First-principles data

## Mg₂ScSn₃(100) surface in Cmmm, 6.7 Å thin film
LDA results
work function Φ: 4.23 eV

## L12 TiPd3 in Pm-3m
EAM (force field) results
mean atomic volume: 15.7 Å³/atom
measured: volume 13.94 Å³/atom (diffraction)